Computed values

With PET-OMat-S (machine-learned potential), we obtain for AuC4Cs3N4 (R3c) (remark: without LO-TO splitting) a top zone-centre optical mode of 2120 1/cm. With DFT-PBEsol, we obtain for Li3AgBr3I (Cm) (remark: without LO-TO splitting) a top zone-centre optical mode of 340 1/cm. Calculations on ScI3 (R-3) (+3% biaxial strain in the (0001) plane, other dimensions held) with DFT (LDA) (remark: without LO-TO splitting) yield a top zone-centre optical mode of 254 1/cm. With DFT (r2SCAN), we obtain for AgCu4Zr (F-43m) (remark: without LO-TO splitting) a top zone-centre optical mode of 323 1/cm. Calculations on Al3Cu2PdScZr2 (Amm2) with DFT-PBEsol (remark: without LO-TO splitting) yield a top zone-centre optical mode of 348 1/cm. With DFT-PBEsol, we obtain for Ca4OS3 (Pmn2_1) (+2.4% shear, axes [100] and [010]) (remark: without LO-TO splitting) a top zone-centre optical mode of 374 1/cm. With DFT-PBEsol, we obtain for chalcopyrite MgSb2Si (remark: without LO-TO splitting) a top zone-centre optical mode of 337 1/cm. With DFT-PBEsol, we obtain for MoSi2Ti3 (Fmm2) (remark: without LO-TO splitting) a top zone-centre optical mode of 465 1/cm. With PET-OMat-S (machine-learned potential), we obtain for Fe2MnNi (I4/mmm) (remark: without LO-TO splitting) a top zone-centre optical mode of 265 1/cm. Calculations on CSbZr6 (R-3) with MACE-MPA-0 (machine-learned potential) (remark: without LO-TO splitting) yield a top zone-centre optical mode of 484 1/cm. With BEEF-vdW, we obtain for BiIn4Sb3 (P-43m) (biaxially strained by +4.5% in the (001) plane) (remark: without LO-TO splitting) a top zone-centre optical mode of 143 1/cm. Calculations on Hf4CF3 (Pm-3m) with hybrid DFT (HSE06) (remark: without LO-TO splitting) yield a top zone-centre optical mode of 434 1/cm. With SevenNet-0 (machine-learned potential), we obtain for AlHfIrMg (F-43m) (remark: without LO-TO splitting) a top zone-centre optical mode of 259 1/cm. With DFT-PBEsol, we obtain for AgBiOTe (P4/nmm) (+0.75% shear strain between [001] and [110]) (remark: doubtful: the differences between the cells may be largely numerical noise or rounding; without LO-TO splitting) a top zone-centre optical mode of 363 1/cm. With EAM (force field), we obtain for TiCo5 (P-62m) (remark: without LO-TO splitting) a top zone-centre optical mode of 329 1/cm. Calculations on SrCd3O4 (Pm-3m) with DFT-PBEsol (remark: without LO-TO splitting) yield a top zone-centre optical mode of 438 1/cm. With DFT (r2SCAN), we obtain for IrMgNiSc (F-43m) (remark: without LO-TO splitting) a top zone-centre optical mode of 316 1/cm. Calculations on Ir5V (Cmmm) with DFT-PBEsol (remark: without LO-TO splitting) yield a top zone-centre optical mode of 251 1/cm. With DFT (r2SCAN), we obtain for Cd3S4Sn (I-42m) (constrained to the Cd3SnSe4 lattice) (remark: without LO-TO splitting) a top zone-centre optical mode of 233 1/cm. With PET-OMAD-S (machine-learned potential), we obtain for H6RhSc (R-3m) (remark: without LO-TO splitting) a top zone-centre optical mode of 2073 1/cm. Calculations on CoFeGe2Sc (I-4m2) with DFT (LDA) (remark: without LO-TO splitting) yield a top zone-centre optical mode of 358 1/cm. With WC, we obtain for GeLiRhTi (F-43m) (remark: without LO-TO splitting) a top zone-centre optical mode of 440 1/cm. With DFT (r2SCAN), we obtain for CaCs2MgSb2 (P-4m2) (remark: without LO-TO splitting) a top zone-centre optical mode of 216 1/cm. With DFT-PBEsol, we obtain for Fe2Si (P-3m1) (+0.75% shear, axes [0001] and [11-20]) (remark: without LO-TO splitting) a top zone-centre optical mode of 375 1/cm. With hybrid DFT (HSE06), we obtain for I3Rb2Tl (Immm) (biaxially strained by +0.75% in the (001) plane) (remark: without LO-TO splitting) a top zone-centre optical mode of 75 1/cm. Calculations on KNa2OPS3 (Cm) with DFT-PBEsol (remark: without LO-TO splitting) yield a top zone-centre optical mode of 1001 1/cm. Calculations on Cd5Pt (Cmmm) with DFT (r2SCAN) (remark: without LO-TO splitting) yield a top zone-centre optical mode of 146 1/cm. With DFT-PBEsol, we obtain for GeSi6Sn (Pmm2) (remark: without LO-TO splitting) a top zone-centre optical mode of 476 1/cm. Calculations on InAl3P2Sb2 (Cm) with DFT (r2SCAN) (remark: without LO-TO splitting) yield a top zone-centre optical mode of 425 1/cm. With DFT-PBEsol, we obtain for C3TiVW (P3m1) (remark: without LO-TO splitting) a top zone-centre optical mode of 687 1/cm. Calculations on ZrNiCuAl (P-6m2) with EAM (force field) (remark: without LO-TO splitting) yield a top zone-centre optical mode of 303 1/cm. With DFT-PBEsol, we obtain for zinc-blende SZn (uniaxially strained by +3% along [110]) (remark: without LO-TO splitting) a top zone-centre optical mode of 279 1/cm. Experiment gives unstrained SZn (F-43m) a highest zone-centre phonon of 277.5 cm⁻¹ (16 K, Raman scattering).